DFT results

Formula; Symmetry; Case; Functional; Remark; Result; lab value
Co3P; Pnma; -; DFT (r2SCAN); -; net spin moment 0.88 μ_B/atom; -
Ni7O11V2; Cm; -; r²SCAN+U; the magnetic order is undecided; net spin moment 0.20 μ_B/atom; -
BiF6Rb; Fm-3m; -; DD-r²SCANH with spin-orbit coupling; -; computed VBM–CBM gap 10.35 eV; -
Eu2In; Pnma; -; DFT-PBE; -; "theoretical density 6.88 g/cm^3; energy relative to competing phases -14 meV/atom; atomisation energy per atom 2.44 eV/atom; Fermi-level density of states 1.67 per eV per atom"; -
CoP6Pd; C2/m; -; DFT (r2SCAN); -; "theoretical density 4.69 g/cm^3; energy relative to competing phases 72 meV/atom; atomisation energy per atom 4.01 eV/atom; Fermi-level density of states 0.43 per eV per atom"; -
PaCu; Pm-3m; -; DFT (r2SCAN); -; "theoretical density 12.59 g/cm^3; atomisation energy per atom 4.88 eV/atom; Fermi-level density of states 1.571 per eV per atom"; -
BaCuLuS3; Cmcm; -; DFT-PBE; -; computed VBM–CBM gap 1.15 eV; -
PHF2; P212121; -; r²SCAN+D4; -; ΔHf -1.56 eV/atom; -
Li3Mn2O4; P-42c; -; DFT (r2SCAN); -; net spin moment 0.11 μ_B/atom; -
BiLaMg2O6; C2/m; -; the learned potential PET-MAD, at its own relaxed structure and not DFT's; -; "V0 (MLIP-relaxed structure) 14.39 Å³/atom; formation energy ΔEf with structures relaxed and evaluated by a machine-learned interatomic potential -2.404 eV/atom; MLIP energy above competing phases (MLIP-relaxed structures) 95 meV/atom"; -
C6Cs2FeMgN6; Fm-3m; -; r²SCAN+rVV10; -; bulk modulus 58 GPa; -
BaLi2S4Sn; I-42m; -; DFT-PBE; -; computed direct gap Eg^dir 2.42 eV; band gap = 3.07 eV (powder)
FeMnO4Sc; Imma; -; hybrid DFT (HSE06); -; volume per atom 11.5 Å³/atom; -
LiTaWO6; P-421m; -; DFT-PBE; -; net spin moment 0.00 μ_B/atom; -
scheelite F4LiLu; -; -; r²SCAN0; -; volume per atom 11.3 Å³/atom; -
γ-FeLiO2; I41/amd; -; DFT-PBE; -; volume per atom 9.2 Å³/atom; -
Ir2Pt2ScTa3; Pmmm; -; DFT-PBE; -; volume per atom 16.4 Å³/atom; -
Mg3N2; Pn-3m; -; hybrid DFT (HSE06); -; net spin moment 0.00 μ_B/atom; -
CsCu4Se3; P4/mmm; -; r²SCAN+rVV10; -; Se p contribution to the DOS at the Fermi level 51 %; -
Cs2VAl2As4; P42/mcm; -; r²SCAN+rVV10; the magnetic order is undecided; "largest atom-resolved magnetic moment 1.06 μ_B; magnetization 0.05 T; spin polarization ratio at the Fermi energy (absolute value) 100 %; energetic preference for ferromagnetism over the lowest-lying alternative ordering 1.5 meV per magnetic atom"; -
Ca6MoO12W; P-1; -; DFT (r2SCAN); -; "theoretical density 4.62 g/cm^3; energy relative to competing phases 8 meV/atom; atomisation energy per atom 6.01 eV/atom"; -
TiNbZn; Cm; -; DFT (r2SCAN); -; "largest atom-resolved magnetic moment 0.72 μ_B; magnetization 0.00 T; spin polarization ratio at the Fermi energy (absolute value) 0.0 %; energetic preference for ferromagnetism over the lowest-lying alternative ordering -8.6 meV per magnetic atom"; -
CeCoSi; Pnma; -; DFT (r2SCAN); -; ΔHf -0.61 eV/atom; -
MgNbO3; R32; -; DFT (r2SCAN); -; "theoretical density 5.02 g/cm^3; energy relative to competing phases 92 meV/atom; atomisation energy per atom 6.15 eV/atom"; -
AlCGdLu2; P4/mmm; -; DFT (r2SCAN); -; ΔHf -0.50 eV/atom; -
double perovskite Ca2MgO6W; -; -; hybrid DFT (HSE06); -; volume per atom 11.6 Å³/atom; volume = 11.60 Å³/atom (293 K, diffraction)
H10P4Si5; P1; start: r²SCAN; G0W0@r²SCAN; -; "lowest direct QP gap from one-shot GW starting from r2SCAN 5.19 eV; lowest direct bandgap relative to the fundamental bandgap (one-shot GW from r2SCAN) 0.11 eV"; -
tetragonal spinel CdMn2O4; -; -; DFT-PBE; -; "largest atom-resolved magnetic moment 3.11 μ_B; magnetization 0.00 T; energetic preference for ferromagnetism over the lowest-lying alternative ordering -95 meV per magnetic atom"; -
Sc(HF2)F2; R3; -; DFT (r2SCAN); -; net spin moment 0.00 μ_B/atom; -
KCaF3; P4/mmm; -; DFT (r2SCAN); -; "theoretical density 2.84 g/cm^3; atomisation energy per atom 4.69 eV/atom"; KCaF3 (Pnma): density = 2.67 g/cm³ (single crystal, laser host, lightly Yb-doped)
Cr3MnN4; P-6m2; no spin; DFT-PBE; -; "modulus of elasticity in shear 205 GPa; elastic modulus 516 GPa"; -
CuGaS4Sn; I-4; -; DFT (r2SCAN); -; net spin moment 0.00 μ_B/atom; -